Computed values

Calculations on the (010) beta-NaFeO2-type MgSiN2 surface (slab thickness = 16.2 Å) with DFT-HSE06 yield a calculated smallest direct gap of 4.476 eV. Measurements on MgSiN2 (Pna21) find a smallest direct gap of 6.35 eV (film, optical transmittance).

With DFT-PBEsol, we obtain for AlB3N2P2 (Cm) a calculated smallest direct gap of 0.678 eV.

With HSE06@PBE, we obtain for the (001) monoclinic ordered Ge0.5Si0.5O2 surface (#4) (slab thickness = 7.0 Å) a calculated smallest direct gap of 4.897 eV.

With HSE06@PBE, we obtain for the (110) chalcopyrite AgGaSe2 surface (#122) (slab thickness = 6.4 Å) a calculated smallest direct gap of 2.466 eV. Experiment gives bulk AgGaSe2 (chalcopyrite, I-42d) a band gap of 1.83 eV (300 K).

With GLLB-SC, we obtain for the (010) orthorhombic ordered Sn0.5Si0.5O2 surface (#65) (slab thickness = 6.4 Å) a calculated smallest direct gap of 4.176 eV.

Calculations on the (100) tetragonal SiO2 surface (#141) (slab thickness = 3.5 Å) with r2SCAN+rVV10 yield a calculated smallest direct gap of 6.016 eV. In experiments on bulk SiO2 (P42/mnm), the optical gap is 8.75 eV (single crystal, 290 K, optical absorption threshold).

With WC, we obtain for Nowotny–Juza LiZnP a calculated smallest direct gap of 1.657 eV.

Calculations on the (11-20) trigonal InGa2PAs2 surface (#156) (slab thickness = 8.2 Å) with PBE0 yield a calculated smallest direct gap of 2.489 eV.

Calculations on the (110) monoclinic Na3Li3Cl4I2 surface (#10) (slab thickness = 3.5 Å) with HSE06@PBE yield a calculated smallest direct gap of 4.634 eV.

With PBE0@PBE, we obtain for the (010) monoclinic HfO2 surface (#14) (slab thickness = 5.2 Å) a calculated smallest direct gap of 4.194 eV. When bulk HfO2 (monoclinic, P21/c) is measured, the smallest direct gap is 5.61 eV (powder, 300 K, diffuse reflectance).

Calculations on the (010) monoclinic ordered Cd0.75Zn0.25Te surface (#8) (slab thickness = 9.0 Å) with DFT-PBEsol yield a calculated smallest direct gap of 1.746 eV.

Calculations on the (11-20) trigonal InAlPSb surface (#156) (slab thickness = 8.5 Å) with DFT-PBE yield a calculated smallest direct gap of 1.284 eV.